Co2Pt4Ni3 in C2/m was studied in MACE-MPA-0 (machine-learned potential), where its frequency of the lowest Γ-point optical mode (negative values denote imaginary frequencies) equals 62.11 cm^-1. Within LDA, hexagonal Sc₆PtSe₂ in P6̄2m, No. 189 is found to have an E_f of -1.07 eV per atom. Within LDA, a (112̄0)-oriented surface of rhombohedral ordered Cd₀.₈Zn₀.₂S in R3m, No. 160 (8.1 Å film) is found to have a conduction band minimum below the vacuum level of 4.36 eV. Ge substituting for In (site 1 of 2) in In2GaAlAs4 in P3m1 (1 in 8) was studied in BEEF-vdW, where its substitutional energy equals 0.77 eV. Within HSE06, tetragonal Mg₄Ag₃Al in P4/mmm, No. 123 is found to have a calculated bandgap energy of 0.00 eV. Within optB88-vdW, I_Te (6-fold site) in hexagonal Nb₃Te₄ in P6₃/m, No. 176 (1 in 16) is found to have a density of states within about 0.4 eV of the Fermi energy of 0.459 states/eV per atom. As measured, HgPo (Fm-3m) has a volume of 30.52 Å³/atom (diffraction). trigonal HgPo (mercury polonide) in P3₁21, No. 152 was studied in PBEsol, where its mean atomic volume equals 31.9 Å^3/atom. Within PBEsol, Sr3Ca5Ni2S12 in R32 is found to have a mean atomic volume of 21.2 Å^3/atom. tetragonal CaRh₂GaSi in P4/nmm, No. 129 was studied in MACE-MPA-0 (machine-learned potential), where its frequency of the lowest Γ-point optical mode (negative values denote imaginary frequencies) equals 57.73 cm^-1. As measured, CsAg3Se2 (C2/m) has a = 16.742, b = 4.441, c = 9.097 Å (diffraction, on the paper's own axes). Within HSE06, monoclinic CsAg₃Se₂ in C2/m, No. 12 is found to have a unit-cell parameter a of 16.91 Å, a unit-cell parameter b of 4.480 Å, a c of 9.285 Å, a crystallographic density D_x of 6.298 g/cm3, a mean nearest-neighbor separation of 2.799 Å and a cell angle beta (conventional cell) of 112.9 deg. Within PBEsol, Ag substituting for Pt in PtZn3 in I4/mmm (1 in 9) is found to have a density of states within about 0.4 eV of the Fermi energy of 0.215 states/eV per atom. tetragonal Hg₄AgPd₄ in I4/mmm, No. 139 was studied in MACE-MPA-0 (machine-learned potential), where its E_f equals -0.09 eV per atom. Within HSE06, a (112̄0)-oriented surface of trigonal RbLiSnCl₆ in P312, No. 149 (13.0 Å film) is found to have a calculated bandgap energy of 2.91 eV. Within r²SCAN+SOC, a (112̄0)-oriented surface of rhombohedral Ag₆Al in R3̄, No. 148 (3.8 Å film) (remark: doubtful: it includes the strain energy of another functional's geometry) is found to have a surface energy per unit area of 1.08 J m-2. monoclinic Ag₂ZnSiO₄ in Pc, No. 7 was studied in HSE06, where its calculated largest spacing between adjacent energy levels near the Fermi level equals 2.236 eV and its calculated energy separation between the highest filled and lowest empty states equals 2.236 eV. ZrCo4Au in F-43m was studied in HLE17, where its density of states within about 0.4 eV of the Fermi energy equals 1.011 states/eV per atom, its spin polarization near the Fermi level equals -66.81 % and its largest on-site spin moment equals 1.531 μ_B. Within r²SCAN+D3(BJ), triclinic AsO (arsenic monoxide) in P1̄, No. 2 is found to have a mean atomic volume of 15.7 Å^3/atom. Within MACE-MPA-0 (machine-learned potential), Li substituting for Mg (site 2 of 3) in Mg5Sb in Cmmm (1 in 30) is found to have a substitutional energy of -0.37 eV. Ca substituting for Ba (site 2 of 2) in 6H-BaFeO3 in P63/mmc (1 in 6) was studied in r²SCAN+rVV10, where its density of states within about 0.4 eV of the Fermi energy equals 0.228 states/eV per atom, its spin polarization near the Fermi level equals -92.33 %, its total spin moment m_s of the cell equals 20 μ_B and its largest on-site spin moment equals 3.748 μ_B. Within r²SCAN+rVV10, a (110)-oriented surface of monoclinic WAlO₄ in C2/m, No. 12 (4.8 Å film) is found to have a surface energy per unit area of 1.71 J m-2. The (100) surface of LaPtAlSi2 in I4mm (6.5 Å film) was studied in r²SCAN+SOC, where its density of states within about 0.2 eV of the Fermi energy equals 0.435 states/eV per atom. Within PBEsol, neutral V_La (site 4 of 4) in tetragonal MgLa₉Sn₂ in P4/mmm, No. 123 (24-atom cell) is found to have a density of states within about 0.4 eV of the Fermi energy of 1.261 states/eV per atom. Ta_Ga in chalcopyrite copper gallium diselenide in I4̄2d, No. 122 (1 in 10) was studied in PBEsol, where its substitutional energy equals 1.99 eV. Within HSE12s, neutral V_As in a sheet of SiAsS (36-atom cell) is found to have a calculated largest spacing between adjacent energy levels near the Fermi level of 0.718 eV, a calculated energy separation between the highest filled and lowest empty states of 0.544 eV, a total spin moment m_s of the cell of 1 μ_B and a largest on-site spin moment of 0.083 μ_B. tetragonal Cs₃RbMg₄P₄ in I4mm, No. 107 was studied in r²SCAN (remark: doubtful), where its directional harmonic mean hole mass ⟨1/m_h*⟩⁻¹ equals 0.862 m_e. Within PBEsol, the (110) surface of Hf4MnFe3 in P4/mmm (8.8 Å film) is found to have a surface energy per unit area of 2.46 J m-2. Within r²SCAN, a (010)-oriented surface of orthorhombic TiV₂C₂ in Immm, No. 71 (4.0 Å film) is found to have a surface energy per unit area of 2.45 J m-2. Ge_Ga in monoclinic TiGa₂F₈ in C2/m, No. 12 (1 in 6) was studied in PBEsol, where its total spin moment m_s of the cell equals 1 μ_B and its largest on-site spin moment equals 0.424 μ_B. monoclinic Ba₂SrReO₆ in C2/m, No. 12 was studied in PBEsol, where its density of states within about 0.2 eV of the Fermi energy equals 0.520 states/eV per atom. Within HSE06, Cs2PbSbH in P21/m is found to have a unit-cell parameter a of 7.644 Å, a unit-cell parameter b of 4.670 Å and a c of 11.60 Å. Hg_Cu in tetragonal BaCu₂O₂ in I4₁/amd, No. 141 (1 in 12) was studied in HSE06, where its unit-cell parameter a equals 5.802 Å, its c equals 10.14 Å, its avg. dopant–NN distance (2 neighbors) equals 2.402 Å and its ΔV_atom/V_atom equals 2.599 %. LiCdBO3 in P-1 was studied in HISS+SOC, where its calculated minimum direct band gap equals 5.196 eV.